## Al3SbSe4 (Pnma, orthorhombic)
r2SCAN+rVV10 results
enthalpy of formation: -0.82 eV per atom

## NbCoP (Pnma)
r2SCAN with spin-orbit coupling in second variation results
μ_orb of the most magnetic atom (r2SCAN): 0.028 μB

## SrHfTe3 (Pnma, orthorhombic)
r2SCAN+rVV10 results
cell volume per atom: 31.7 Å3/atom

## Li2GaAlTe4 (I-4, tetragonal)
DFT-r2SCAN results
ρ: 4.28 g/cm³
energy relative to competing phases: 1 meV/atom
cohesion energy: 3.13 eV per atom

## CsMoP2S7 (C2, monoclinic)
DFT-r2SCAN results
ρ: 2.89 g/cm³
energy relative to competing phases: 65 meV/atom
cohesion energy: 3.72 eV per atom

## BaLu2O4 (Cmcm)
DD-RSH-CAM with spin-orbit coupling results
calculated band gap: 5.75 eV

## Ac2MgO4 (I4/mmm, tetragonal)
DFT-HSE06 results
calculated minimum direct band gap: 3.87 eV
ρ: 8.06 g/cm³

## KVO3 (Pbcm)
G0W0 from HSE06 results
lowest direct QP gap from one-shot GW starting from HSE06: 5.89 eV
G0W0 offset of the lowest direct gap above the band gap (HSE06 starting point): 0.00 eV
measured: band gap = 3.1 eV (powder, 295 K, diffuse reflectance)